LaCo13 (Fm-3c): calculated and measured properties

### Volume
| source | value | notes |
|---|---|---|
| DFT (r2SCAN) | 12.59 Å³/atom | calculated |
| measured | 12.99 Å³/atom | diffraction |

### Net moment
| source | value | notes |
|---|---|---|
| DFT (r2SCAN) | 1.602 μB/atom | calculated |
| measured | 1.47 μB | saturation moment per atom, NaZn13 type |
| measured | 1.45 μB | saturation moment per atom, NaZn13 type |